{"compound": "cubic FeNi", "space_group": "Fd3̄m, No. 227", "method": "GGA-PBEsol", "mean atomic volume [Å³/atom]": 11, "experiment": "FeNi (P4/mmm): volume = 11.49 Å³/atom (diffraction)"}
{"compound": "tetragonal Zr₂Co₂In", "space_group": "P4/mbm, No. 127", "method": "r²SCAN", "mean atomic volume [Å³/atom]": 17}
{"compound": "tetragonal ZnSiBi₂", "space_group": "I4̄2d, No. 122", "system": "no spin", "method": "r2SCAN+rVV10", "mean atomic volume [Å³/atom]": 30}
{"compound": "monoclinic KBaMnFeVO₅(PO₄)", "space_group": "C2/m, No. 12", "method": "r2SCAN+U", "mean atomic volume [Å³/atom]": 15}
{"compound": "MgB2O4", "space_group": "P21/c", "method": "r²SCAN", "mean atomic volume [Å³/atom]": 8}
{"compound": "orthorhombic NiFeHfO₅", "space_group": "Pna2₁, No. 33", "method": "r2SCAN+U", "mean atomic volume [Å³/atom]": 11}
{"compound": "orthorhombic Sr₅Sn₂Ge", "space_group": "Ima2, No. 46", "method": "r²SCAN", "mean atomic volume [Å³/atom]": 36}
{"compound": "monoclinic Zn₂GaSbN₄", "space_group": "Pm, No. 6", "method": "r2SCAN+rVV10", "mean atomic volume [Å³/atom]": 12}
{"compound": "orthorhombic Zr₂SnO₅", "space_group": "Cmcm, No. 63", "method": "r2SCAN+rVV10", "mean atomic volume [Å³/atom]": 15}
{"compound": "orthorhombic Ta₂N (ditantalum nitride)", "space_group": "Pnnm, No. 58", "system": "no spin", "method": "r²SCAN", "mean atomic volume [Å³/atom]": 13}
{"compound": "tetragonal Cs₅Pt₄In", "space_group": "I4̄, No. 82", "method": "r²SCAN", "mean atomic volume [Å³/atom]": 39}
{"compound": "monoclinic Zn₂HfGeO₆", "space_group": "C2/m, No. 12", "method": "HSE06", "mean atomic volume [Å³/atom]": 12}
{"compound": "rhombohedral AlC", "space_group": "R3̄m, No. 166", "method": "r2SCAN+rVV10", "mean atomic volume [Å³/atom]": 12}
{"compound": "Sc2Te3", "space_group": "Immm", "system": "no spin", "method": "r2SCAN+rVV10", "mean atomic volume [Å³/atom]": 30, "experiment": "Sc2Te3 (Fddd): volume = 29.41 Å³/atom (298 K, diffraction)"}
{"compound": "monoclinic Ge₂Si", "space_group": "C2/m, No. 12", "method": "r²SCAN", "mean atomic volume [Å³/atom]": 22}
{"compound": "triclinic Ta₂NO₇", "space_group": "P1̄, No. 2", "method": "r2SCAN+rVV10", "mean atomic volume [Å³/atom]": 12}
{"compound": "orthorhombic Nb₂Mn₄Si₅", "space_group": "Ibam, No. 72", "method": "r²SCAN", "mean atomic volume [Å³/atom]": 13}
{"compound": "triclinic ScWAs₃", "space_group": "P1̄, No. 2", "method": "r2SCAN+rVV10", "mean atomic volume [Å³/atom]": 18}
{"compound": "triclinic LaTiSbS₆", "space_group": "P1̄, No. 2", "method": "r2SCAN+rVV10", "mean atomic volume [Å³/atom]": 24}
{"compound": "hexagonal Mn₃ZrN₃", "space_group": "P6₃/mmc, No. 194", "method": "r²SCAN", "mean atomic volume [Å³/atom]": 12}
{"compound": "rhombohedral Ca₂CrSiO₇·3H₂O", "space_group": "R3, No. 146", "method": "r2SCAN+rVV10", "mean atomic volume [Å³/atom]": 10}
{"compound": "monoclinic SrZr₃CS₅", "space_group": "P2₁/c, No. 14", "method": "r²SCAN", "mean atomic volume [Å³/atom]": 21}
{"compound": "trigonal CoZrRuO₆", "space_group": "P3̄1c, No. 163", "method": "r2SCAN+U", "mean atomic volume [Å³/atom]": 10}
{"compound": "orthorhombic PtCu₂P₂", "space_group": "Pca2₁, No. 29", "method": "r2SCAN+rVV10", "mean atomic volume [Å³/atom]": 14}
{"compound": "tetragonal Si₃N₄ (silicon nitride)", "space_group": "I4̄2m, No. 121", "method": "r2SCAN+rVV10", "mean atomic volume [Å³/atom]": 10, "experiment": "Si3N4 (P63/m): volume = 10.40 Å³/atom (295 K, diffraction)"}
{"compound": "monoclinic Pd₃B₂", "space_group": "P2₁/c, No. 14", "method": "r²SCAN", "mean atomic volume [Å³/atom]": 12}
{"compound": "RuV2O5", "space_group": "P-1", "method": "HSE06", "mean atomic volume [Å³/atom]": 10}
{"compound": "Rb2CrS2", "space_group": "Immm", "method": "r2SCAN+rVV10", "mean atomic volume [Å³/atom]": 27}
{"compound": "Ir2MoO7", "space_group": "P21/c", "method": "r2SCAN+rVV10", "mean atomic volume [Å³/atom]": 11}
{"compound": "Ga5Ge2Bi", "space_group": "R-3m", "method": "r²SCAN", "mean atomic volume [Å³/atom]": 25}
{"compound": "ScFe2GeC", "space_group": "Cmcm", "method": "r²SCAN", "mean atomic volume [Å³/atom]": 13}
{"compound": "triclinic NiGaO₃", "space_group": "P1̄, No. 2", "method": "r2SCAN+U", "mean atomic volume [Å³/atom]": 10}